{"compound": "GaAl3N4", "space_group": "P-4m2", "system": "-1.2% biaxial strain in the (110) plane", "method": "HSE06@PBE", "computed smallest direct gap [eV]": 4.587, "expt.": "Al0.75Ga0.25N (alloy, wurtzite, P63mc): band gap = 5.25 eV (film, 300 K, deep-UV photoluminescence)"}
{"compound": "NaMnCl4", "space_group": "Cmmm", "method": "DFT (PBEsol)", "computed band gap [eV]": 0.00}
{"compound": "Mo3Si5C8", "space_group": "P3m1", "system": "+1.5% biaxial strain in the (0001) plane, other dimensions held", "method": "rSCAN", "density of states within about 0.4 eV of the Fermi level [states/eV per atom]": 0.393}
{"compound": "rock-salt NiO", "method": "WC", "remark": "not the ground state", "net magnetic moment [μB per atom]": 0.82}
{"compound": "BPO4", "space_group": "I222", "system": "+1.5% uniaxial strain along [100]", "method": "DFT-LDA", "mean electron effective mass [electron masses]": 0.65}
{"compound": "Hg2SbI", "space_group": "P-6m2", "system": "at 0.5 GPa", "method": "PBEsol+SOC", "density of states at the Fermi level [states/eV per atom]": 0.503, "mean Fermi velocity [10⁵ m/s]": 6.236}
{"compound": "orthorhombic BaTeSe", "space_group": "Fmmm, orthorhombic", "method": "PET-OMat-S (machine-learned potential)", "lowest optical phonon at the zone centre (negative if imaginary) [cm⁻¹]": -31.47}
{"compound": "trigonal ZrMoN₂", "space_group": "P3̄m1, trigonal", "method": "SevenNet-l3i5 (machine-learned potential)", "bulk modulus [GPa]": 331}
{"compound": "tetragonal LuNiCuAs", "space_group": "I4₁/amd, tetragonal", "method": "DFT (PBE)", "largest spin moment on one atom [μB]": 0.000}
{"compound": "Ge3Si3N8", "space_group": "Imm2", "system": "-1.5% biaxial strain in the (001) plane", "method": "HSE06@PBE", "computed smallest direct gap [eV]": 3.574}
{"compound": "Ti2CN", "space_group": "R-3m", "system": "-2.4% uniaxial strain along [1-100]", "method": "GFN1-xTB (tight binding)", "energy relative to the unstrained cell [meV/atom]": 5.463, "uniaxial stress, positive in tension [GPa]": -7.978}
{"compound": "orthorhombic MgZn₂O₃", "space_group": "Cmc2₁, orthorhombic", "system": "-1% uniaxial strain along [010]", "method": "DFT (PBEsol)", "lattice constant a [Å]": 3.275, "lattice constant b [Å]": 16.66, "lattice constant c [Å]": 5.200, "density [g/cm³]": 4.753, "mean distance to the nearest neighbour [Å]": 1.967, "shortest distance from Zn to its first shell of neighbours [Å]": 1.966}
{"compound": "monoclinic Co₄Ag", "space_group": "C2, monoclinic", "system": "+4.5% shear strain between [100] and [010]", "method": "EAM (force field)", "energy relative to the unstrained cell [meV/atom]": 3.753, "shear stress [GPa]": 2.118}
{"compound": "matlockite-type SrFBr", "space_group": "P4/nmm, tetragonal", "system": "+5.4% shear strain between [001] and [110]", "method": "WC", "hole mass (harmonic mean over directions) [m_e]": 1.224}
{"compound": "orthorhombic RuNbO₄", "space_group": "Cmmm, orthorhombic", "system": "+2.25% shear strain between [100] and [010]", "method": "r2SCAN meta-GGA", "net magnetic moment [μB per atom]": 0.21}
{"compound": "cubic YAu₂Tl", "space_group": "Fm3̄m, cubic", "system": "at 1.5 GPa", "method": "r2SCAN meta-GGA", "remark": "without LO-TO splitting", "highest zone-center phonon frequency [cm⁻¹]": 129}
{"compound": "monoclinic ScIn₃Ga₂N₆", "space_group": "Cm, monoclinic", "method": "BLYP", "remark": "doubtful", "hole mass (harmonic mean over directions) [m_e]": 1.292}
{"compound": "rhombohedral SrPb₃S₂Se₂", "space_group": "R3̄m, rhombohedral", "method": "PET-OMAD-S (machine-learned potential)", "lowest optical phonon at the zone centre (negative if imaginary) [cm⁻¹]": 35.88}
{"compound": "Er5Fe2B7", "space_group": "Cmmm", "method": "DFT (PBE)", "volume [Å³ per atom]": 15.1}
{"compound": "Ag", "space_group": "Im-3m", "method": "SCC-DFTB (tight binding)", "volume [Å³ per atom]": 19.3, "expt.": "Ag (Fm-3m): volume = 16.87 Å³/atom (diffraction)"}
{"compound": "cubic Cd₄SnSiO₈", "space_group": "F4̄3m, cubic", "method": "PBE+D3", "formation energy [eV per atom]": -1.48}
{"compound": "triclinic Ag₅CrNi₄O₁₀", "space_group": "P1̄, triclinic", "method": "r2SCAN meta-GGA", "net magnetic moment [μB per atom]": 0.45}
{"compound": "tetragonal Ni₃GeO₅", "space_group": "P4/nmm, tetragonal", "method": "PBE+U", "formation energy [eV per atom]": -1.46}
{"compound": "trigonal LiPdGaH₆", "space_group": "P3̄1c, trigonal", "method": "PET-MAD-S 1.6 (machine-learned potential)", "shear modulus (Hill average) [GPa]": 28.91, "Young's modulus (Hill average) [GPa]": 74.33, "elastic constant C11 [GPa]": 92.46, "elastic constant C12 [GPa]": 53.33, "elastic constant C13 [GPa]": 32.88, "elastic constant C33 [GPa]": 98.05}
{"compound": "monoclinic YGa₂N₃", "space_group": "P2₁/m, monoclinic", "method": "r2SCAN meta-GGA", "mean electron effective mass [electron masses]": 0.26}
{"compound": "GeSc2SeTe3", "space_group": "R3m", "method": "r2SCAN meta-GGA", "density of states within about 0.2 eV of the Fermi level [states/eV per atom]": 0.230}
{"compound": "Lu2CdS4", "space_group": "Fd-3m", "method": "HSE06@PBE", "computed smallest direct gap [eV]": 2.165, "expt.": "band gap = 2.5 eV (powder, 300 K, optical)"}
{"compound": "Co2Pd2GeSi3", "space_group": "Pm", "method": "DFT (PBEsol)", "density [g/cm³]": 7.635, "mean distance to the nearest neighbour [Å]": 2.312, "lattice constant a [Å]": 5.390, "lattice constant b [Å]": 3.302, "lattice constant c [Å]": 5.961, "β of the conventional cell [°]": 90.90}
{"compound": "TiVWGe6", "space_group": "P2", "method": "MACE-MPA-0 (machine-learned potential)", "remark": "without LO-TO splitting", "highest zone-center phonon frequency [cm⁻¹]": 292}
{"compound": "rhombohedral In₅PAs₂Sb₂", "space_group": "R3m, rhombohedral", "system": "-3% biaxial strain in the (0001) plane", "method": "PET-OMat-S (machine-learned potential)", "volume [Å³ per atom]": 30.4}
{"compound": "hexagonal ThSi", "space_group": "P6₃/mmc, hexagonal", "system": "+3% uniaxial strain along [0001]", "method": "PET-OMat-S (machine-learned potential)", "volume [Å³ per atom]": 34.2, "expt.": "unstrained ThSi (Pnma): volume = 24.08 Å³/atom (diffraction)"}
{"compound": "hexagonal ZnS", "space_group": "P6₃mc, hexagonal", "system": "started as P63mc (form 1)", "method": "DFT (PBE)", "lattice constant a [Å]": 3.850, "lattice constant c [Å]": 44.03, "density [g/cm³]": 4.008, "mean distance to the nearest neighbour [Å]": 2.358, "shortest distance from Zn to another atom [Å]": 2.357, "expt.": "ZnS (wurtzite, P63mc): density = 4.102 g/cm³"}